When Sb4Se4BrCl3 (P3m1) is calculated with rVV10, the E_f is -0.61 eV per atom. We ran HSE06 hybrid DFT on SrSbNO2 (Ima2) and found that its E_f is -1.31 eV per atom. We ran r2SCAN meta-GGA on GaZnIr2 (P4/mmm) and found that its E_f is -0.39 eV per atom. We ran r2SCAN meta-GGA on Al3CuAu2Y3 (P-62m) and found that its E_f is -0.78 eV per atom. We ran DFT (PBEsol) on Pt3W (Pm-3m) and found that its E_f is -0.05 eV per atom. When Hg5S2Se2Te (R3m) is calculated with HSE06 hybrid DFT, the E_f is -0.26 eV per atom. When Al3Pt2 (I4/mmm) is calculated with rSCAN (remark: doubtful: it includes the strain energy of another functional's geometry), the E_f is -0.88 eV per atom. Experiment gives Al3Pt2 (P-3m1) a formation enthalpy of -475 kJ/mol (quoted from the de Boer and Pretorius compilations). When YScCuNi (F-43m) is calculated with SevenNet-l3i5 (machine-learned potential), the E_f is -0.33 eV per atom.